Simulation summary

[DFT-PBEsol] Y2Ag2Te3Se (space group Cm): B_0 = 48 GPa
[HSE12s] full-Heusler MnCo2Al, +0.8% biaxial strain in the (001) plane (remark: doubtful): strain energy per atom = 0.856 meV/atom, mean biaxial stress (tension positive) = 1.209 GPa
[r2SCAN+D3(BJ)] Hf6W3PdAu2 (space group Cmmm): DOS near E_F (about ±0.4 eV) = 0.703 states/eV per atom, energy of mixing ΔE_mix (reference states: Hf2WPd and Hf2WAu, both in space group P4/mmm) = 4.025 meV/atom
[r2SCAN+rVV10] zinc metagermanate (space group Pmma) (remark: doubtful: two programs disagree under rVV10): a-axis lattice constant = 8.100 Å, c-axis lattice parameter = 4.743 Å
[revPBE0] KYS2 (space group P-3m1): computed energy gap = 4.2 eV [experimental value: KYS2 (R-3m): band gap = 4.01 eV (doped, band edge in photoluminescence excitation)]
[DFT-PBEsol] InGa5N6 (space group P3m1): volume per atom = 12 Å³ per atom
[DFT-PBEsol] Pd2Fe7 (space group P-31m): total magnetic moment per atom = 2.1 Bohr magnetons per atom
[HSE06+BSE] SrPdH6 (space group R-3m): n at 589 nm including e–h interaction = 2.666
[DFT-r2SCAN] NbCo4Ag (space group F-43m): DOS near E_F (about ±0.2 eV) = 1.023 states/eV per atom, degree of spin polarisation around E_F = -58.71 %, largest single-site spin moment (m_max) = 1.774 Bohr magnetons
[MS2] Be5Ti (space group P6/mmm): volume per atom = 9 Å³ per atom
[PET-MAD-S 1.6 (machine-learned potential)] Ti4MoWC4 (space group Pm), +1.5% biaxial strain in the (001) plane (remark: without LO-TO splitting): highest Γ-point phonon frequency = 649 1/cm
[PET-OMAD-S (machine-learned potential)] LiBSiS4 (space group I-4): lowest zone-centre optic mode frequency (negative when imaginary) = 112.3 1/cm, lattice thermal conductivity (κ_xx + κ_yy + κ_zz)/3 at 300 K = 7.532 W/(m·K), κ_L perpendicular to c at 300 K = 7.450 W/(m·K), lattice thermal conductivity κ_L along c at 300 K = 7.695 W/(m·K), lattice thermal conductivity (κ_xx + κ_yy + κ_zz)/3 at 300 K with one isotope per element = 7.600 W/(m·K)
[DFT-PBEsol] LaNbSi3 (space group P63/mmc): formation energy from the elements = -0.7 eV per atom
[DFT-HSE06] MgCoGa (space group I4mm): total magnetic moment per atom = 0.5 Bohr magnetons per atom
[DFT-HSE06] AgGa3As2S2 (space group P-4m2): computed direct band gap = 1.185 eV
[GFN1-xTB (tight binding)] Ga5P4Sb (space group R3m): volume per atom = 24 Å³ per atom
[DFT-HSE06] BaSrPd2Ga2 (space group P-3m1): DOS near E_F (about ±0.2 eV) = 0.607 states/eV per atom
[DFT-PBEsol] Mg4HgS2Se3 (space group R3m) (remark: without LO-TO splitting): highest Γ-point phonon frequency = 376 1/cm
[DFT-r2SCAN] HgYOSe (space group C2) (remark: doubtful): computed energy gap = 1.7 eV
[DFT-r2SCAN] BeMgCd2Te2Se2 (space group Cmm2): formation energy from the elements = -0.8 eV per atom
[M11] Ga6Se5S (space group P3m1), +2.4% uniaxial strain along [1-100]: computed direct band gap = 5.932 eV
[DFT-PBEsol] Cu2HfTe3 (space group P21/m): formation energy from the elements = -0.4 eV per atom
[DFT-HSE06] Hg2GeSiSb4 (space group I-4): formation energy from the elements = 0.1 eV per atom
[GW (G0W0 from HSE06)] Na2BiSbSe4 (space group P2/m): computed direct band gap = 1.882 eV